Calculated properties

PET-OMat-S (machine-learned potential) gives AlHgNb4C2 [P-6m2] a frequency of the lowest Γ-point optical mode (negative values denote imaginary frequencies) of 59.16 cm⁻¹.

HSE06 predicts that scheelite-type VLuO4 (+0.8% biaxial strain parallel to (001)) has an electron effective mass m* of 2.05 m_0.

r²SCAN gives Mn2Pd5Si [Pbam] (on the lattice of Mn2Ni5Si) a N(E) within ~0.4 eV of EF of 0.319 states/eV per atom, a spin polarization near EF of -8.70 % and a maximum local spin moment of 3.930 Bohr magnetons.

r²SCAN gives Co3NiHf8 [P4/mmm] (+2.25% biaxial strain parallel to (001)) a perpendicular strain ε⊥ along the (001) normal of -2.693 %.

PET-MAD-S 1.6+D3(BJ) (machine-learned potential) predicts that AsFCl2 [Cm] (remark: doubtful: it relaxed to a cell whose proportions differ from the given one's by over 8%; without LO-TO splitting) has a highest phonon wavenumber at q = 0 (without LO–TO splitting) of 598 cm⁻¹.

rev-vdW-DF2 predicts that TiPtSe4 [P-3m1] (on the lattice of TiPtS4) has a N(E) within ~0.4 eV of EF of 0.344 states/eV per atom.

PBEsol gives PtCo2FeN [P4/mmm] (remark: without LO-TO splitting) a highest phonon wavenumber at q = 0 (without LO–TO splitting) of 620 cm⁻¹.

HSE06 predicts that InPt2Ti2Sb [I-42d] (+2.4% biaxial strain parallel to (001)) has a V/N of 20.0 Å^3/atom.

PET-MAD-S 1.6 (machine-learned potential) predicts that TiHfAsB [P63mc] (cell parameters taken from HfTiAsP) has an elastic modulus C44 of 93.40 GPa, a Poisson's ratio from the Hill-averaged bulk and shear moduli of 0.177, a vL (polycrystal) of 5.097 km/s, a speed of sound (shear waves, polycrystal) of 3.191 km/s and an elastic Debye temperature θD of 403.4 K.

SevenNet-l3i5 (machine-learned potential) gives Fe2SrO4 [Imma] a V/N of 13.4 Å^3/atom. Experimentally, Fe2SrO4 (P21/c) has a volume of 14.32 Å³/atom (diffraction).

r²SCAN gives MoCo3 [I4/mmm] a magnetization M of 0.57 μB per atom.

r²SCAN gives LaSn [Pm-3m] an E_f of -0.73 eV per atom.